Simulation summary

Task: estimate the DFT-r2SCAN result for LiAl2AsS2 (Cmc2_1, no. 36).
Answer: calculated E_gap 2.44 eV

Q: What does DFT-HSE06 give for NaPd2GaSe4 (P4/nmm, no. 129)?
A: The calculated E_gap is 1.09 eV.

Task: estimate the DFT-r2SCAN result for Ti4Hg4C3 (P-3m1, no. 164) (spin-restricted).
Answer: calculated E_gap 0.00 eV

Q: What does DFT-HSE06 give for Ba3B2N4 (P212121)?
A: The calculated E_gap is 3.57 eV.

Q: What does HSE06+D3 give for Bi2S3 (R-3m)?
A: The calculated E_gap is 1.11 eV.
As measured, Bi2S3 (orthorhombic, Pnma) has a band gap of 1.3 eV.

Task: estimate the r2SCAN+U+rVV10 result for Ca2PbBiMn5AlO16 (Pm, no. 6).
Answer: calculated E_gap 1.43 eV

Task: estimate the DD-RSH-CAM result for Mg2V2O7 (P-1).
Answer: calculated E_gap 6.12 eV

Q: What does DFT-HSE06 give for LiCaMgInTe4 (I-4, no. 82)?
A: The calculated E_gap is 2.70 eV.

Q: What does G0W0 with spin-orbit coupling give for Ba2YNbO6 (BYNO) (Fm-3m, no. 225)?
A: The calculated E_gap is 4.92 eV.
In experiments on Ba2YNbO6 (Fm-3m), the band gap is 3.8 eV (powder, diffuse reflectance).

Task: estimate the DFT-r2SCAN result for ZrSiP (P4/nmm, no. 129).
Answer: calculated E_gap 0.00 eV

Q: What does DFT-HSE06 give for Ta5NbIr4Pt2Al4Sb2 (C2, no. 5)?
A: The calculated E_gap is 0.31 eV.

Task: estimate the DFT-r2SCAN result for La2SnO (Cmcm, no. 63).
Answer: calculated E_gap 0.00 eV

Q: What does DFT-HSE06 give for Ba12BiV7O30(O2) (Cm, no. 8)?
A: The calculated E_gap is 4.23 eV.

Q: What does DFT-HSE06 give for RbLiO (Pnma, no. 62)?
A: The calculated E_gap is 3.85 eV.

Q: What does DFT-r2SCAN give for CsNaSc2Ir10Ge4 (P4/mmm)?
A: The calculated E_gap is 0.00 eV.

Task: estimate the r2SCANh result for Tl2Cd23Be5S30 (P1).
Answer: calculated E_gap 0.99 eV

Task: estimate the DFT-HSE06 result for Sc2AlN3 (C2/m, no. 12).
Answer: calculated E_gap 2.09 eV

Q: What does DD-RSH-CAM with spin-orbit coupling give for LiAgInAlO4 (P21/m)?
A: The calculated E_gap is 4.06 eV.

Task: estimate the DFT-HSE06 result for BaSrCuSF3 (P4/nmm, no. 129).
Answer: calculated E_gap 2.96 eV

Task: estimate the an optimally tuned hybrid with spin-orbit coupling result for Li2MgHfO4 (P-4m2, no. 115).
Answer: calculated E_gap 6.51 eV

Task: estimate the DFT-HSE06 result for FrRaSiPN4 (Cmc2_1, no. 36).
Answer: calculated E_gap 3.40 eV

Q: What does r2SCAN+rVV10 give for CaN4 (I4_1/amd, no. 141)?
A: The calculated E_gap is 0.00 eV.

Task: estimate the DFT-HSE06 result for LiMg4CrF12 (P2_12_12, no. 18).
Answer: calculated E_gap 6.01 eV

Task: estimate the DFT-r2SCAN result for MgGa2GeN4 (I-42m, no. 121).
Answer: calculated E_gap 2.62 eV